Calculated properties

Bi2AuCuSr4 (space group P4/mmm) was studied in MN15, where its calculated smallest direct gap equals 1.389 eV. Within HSE06+D3, C16H10HgN4S4 (space group C2) (-1.6% biaxial strain parallel to (001)) is found to have a calculated smallest direct gap of 3.523 eV. Within r2SCAN+D3(BJ), CBr4 (space group I-42m) (at 3 gigapascals) is found to have a volume of 24.6 Å³/atom. As measured, CBr4 (C2/c) at ambient pressure has a volume of 31.88 Å³/atom (diffraction). La4RhCu3 (space group Pmm2) was studied in DFT-PBEsol, where its volume equals 23.6 Å³/atom. PbCoRuO6 (space group P312) was studied in DFT (LDA), where its net magnetic moment equals 0.00 μB/atom. Al2WTi2 (space group C2/m) (+2.4% biaxial strain parallel to (001)) was studied in HSEsol, where its calculated band gap equals 0.00 eV. Within r2SCAN+rVV10, BaIn2O4 (space group R-3m) (+3.6% shear strain between [1-100] and [11-20]) is found to have a calculated band gap of 1.41 eV. In the lab, unstrained BaIn2O4 (monoclinic, P21/c) shows a band gap of 2.8 eV (powder, diffuse reflectance). Within DFT (LDA), Ir3Cr (space group P63/mmc) (remark: doubtful) is found to have a volume of 13.1 Å³/atom.